{"formula": "LiAlO2", "sg": "P41212", "case": "+1% biaxial strain in the (001) plane", "xc": "HSEsol", "theoretical energy band gap [eV]": 6.29}
{"formula": "Ta₂O₅", "sg": "Cm", "xc": "r2SCAN+rVV10", "hole effective mass (harmonic mean over directions) [mₑ]": 2.228}
{"formula": "NbTaSeTe3", "sg": "P3m1", "xc": "rev-vdW-DF2", "density of states N(E) averaged over approximately EF ± 0.2 eV [states/eV per atom]": 1.011}
{"formula": "NaNO2", "sg": "Imm2", "lab value": "optical gap = 3.22 eV (77 K, optical absorption onset)", "xc": "PBE0@PBE", "theoretical energy band gap [eV]": 5.20}
{"formula": "Fe₂PtCo", "sg": "Pmmm", "case": "constrained to the Fe₂PtPd lattice", "xc": "GGA-PBE", "density of states N(E) averaged over approximately EF ± 0.2 eV [states/eV per atom]": 1.058, "average vF [10⁵ m/s]": 2.969, "spin polarization around the Fermi energy [%]": -68.53, "maximum spin magnetic moment on a single atom [μ_B]": 2.829}
{"formula": "Al3P2As", "sg": "P3m1", "xc": "GGA-PBEsol", "theoretical minimum direct energy gap [eV]": 2.363}
{"formula": "CaInAs", "sg": "P6₃/mmc", "xc": "GGA-PBEsol", "remark": "doubtful", "density of states N(E) averaged over approximately EF ± 0.2 eV [states/eV per atom]": 0.516}
{"formula": "NbO", "sg": "Pm-3m", "lab value": "volume = 12.44 Å³/atom (diffraction)", "xc": "r²SCAN", "V/N [Å³ per atom]": 12.5}
{"formula": "rhombohedral LaGaO₃", "sg": "R-3c", "case": "(0001)-plane biaxial strain: +1.5%, cell clamped out of plane", "xc": "PET-OMAD-S (machine-learned potential)", "lowest q = 0 optical phonon frequency ν_opt (minus sign if imaginary) [cm^-1]": -46.25}
{"formula": "ordered Ga₀.₅Al₀.₅Bi", "sg": "P-4m2", "case": "constrained to the GaAlSb₂ lattice", "xc": "GGA-PBE", "remark": "doubtful", "C44 [GPa]": 23.11, "Voigt-Reuss-Hill Poisson ratio ν_VRH": 0.363, "longitudinal wave speed cL in a polycrystal [km s⁻¹]": 3.407, "transverse acoustic velocity vT in polycrystalline form [km s⁻¹]": 1.578, "Debye temperature from elastic constants [K]": 170.0}
{"formula": "monoclinic Nb₆C₅", "case": "+2.4% (001) biaxial strain", "lab value": "unstrained Nb6C5 (C2/m): volume = 12.00 Å³/atom (diffraction)", "xc": "GGA-PBEsol", "V/N [Å³ per atom]": 12.3}
{"formula": "PtGe₂", "sg": "I4/mmm", "lab value": "PtGe2 (Pnnm): volume = 17.39 Å³/atom (diffraction)", "xc": "GGA-PBEsol", "V/N [Å³ per atom]": 16.8}
{"formula": "NaMgAlSe3", "sg": "C2/c", "xc": "GGA-PBEsol", "formation energy [eV per atom]": -0.87}
{"formula": "PdAuSn₈", "sg": "C222", "case": "-0.8% (010) biaxial strain", "xc": "GGA-PBEsol", "remark": "doubtful", "strain energy per atom [meV/atom]": 1.202}
{"formula": "ordered W₀.₅Mo₀.₅Te₂", "sg": "Pmn2₁", "case": "-1% (001) biaxial strain", "xc": "PBE+D3(BJ)", "longest Mo bond length in the first coordination shell [Å]": 2.830, "(001) out-of-plane strain [%]": 1.442}
{"formula": "Ge₃N₄", "sg": "I-43d", "xc": "GGA-PBEsol", "V/N [Å³ per atom]": 11.3}
{"formula": "CuIn₃", "sg": "R-3m", "xc": "GGA-PBE", "remark": "doubtful", "average vF [10⁵ m/s]": 11.06}
{"formula": "PbSnSSe", "sg": "R3m", "case": "+0.8% (0001) biaxial strain", "xc": "GGA-PBEsol", "(0001) out-of-plane strain [%]": -0.873}
{"formula": "ordered K₂Te₀.₇₅Se₀.₂₅", "sg": "Pm-3m", "xc": "GGA-PBE", "electron effective mass [mₑ]": 0.31}
{"formula": "Sb₂Ge₃O₉", "case": "2D sheet, in-plane uniaxial ε = +1.5%, ⊥ shortest lattice translation", "xc": "LDA", "strain energy per atom [meV/atom]": 0.420, "uniaxial stress (tension positive) [N/m]": 0.282}
{"formula": "Al2NAs", "sg": "Pmn21", "case": "+2% uniaxial strain along [100], other dimensions held", "xc": "GGA-PBE", "theoretical energy band gap [eV]": 0.00}
{"formula": "α-GeTe", "sg": "R3m", "case": "-0.8% (10-10) biaxial strain", "xc": "PW91+SOC", "theoretical minimum direct energy gap [eV]": 0.386}
{"formula": "AuAlS2", "sg": "P-3m1", "xc": "LDA", "formation energy [eV per atom]": -0.51}
{"formula": "L12 Cu₃Zn", "xc": "GGA-PBEsol", "lowest q = 0 optical phonon frequency ν_opt (minus sign if imaginary) [cm^-1]": 167.1}